DFT results

At the PBEsol level, NbZr2CN2 [I4mm] shows a density ρ of 7.497 g/cm3, an average nearest-neighbor distance of 2.229 Å, an a-axis lattice constant of 3.203 Å, a c of 13.61 Å and an average distance from the Nb site to its 6 nearest neighbors of 2.256 Å.
When BN (F-43m) is measured, the volume is 5.91 Å³/atom (diffraction). According to LDA, c-BN has a volume per atom of 5.8 Å3/atom.
Measurements on MgTe (P63mc) find a volume of 33.00 Å³/atom (diffraction). At the LDA level, MgTe [F-43m] shows a volume per atom of 32.5 Å3/atom.
According to r2SCAN+SOC, HfTiC [No. 65] has an electronic DOS in a window of about ±0.2 eV centered on the Fermi energy of 0.528 states/eV per atom, an intraband plasma frequency ω_p (isotropic average) of 3.869 eV and a direction-averaged resistivity scaling figure of merit (ρ_0λ) of 13.31 10⁻¹⁶ Ω m².
According to GLLB-SC, Cd2HgS2Se [No. 119] has a m_e* of 0.10 m0.
At the PBEsol level, layered LiRhO2 ([11-20] axis strained uniaxially by +1.6%) shows an isotropic shear modulus μ (Hill approximation) of 50.79 GPa, a polycrystalline Young's modulus (Hill) of 134.5 GPa, a strain energy of 1.362 meV atom⁻¹, a uniaxial stress (+ tensile, − compressive) of 3.082 GPa and a ν_VRH of 0.324.
At the PBEsol level, Ag2CuAl [No. 156] shows an intrinsic resistivity at 300 K of 6.6 μΩ cm.
At the PBEsol level, WVC2 [No. 25] shows a frequency of the lowest Γ-point optical mode (negative values denote imaginary frequencies) of 211.4 cm⁻¹, an electron-phonon coupling strength λ of 0.656 and a mean free path of electrons at room temperature of 2.949 nm.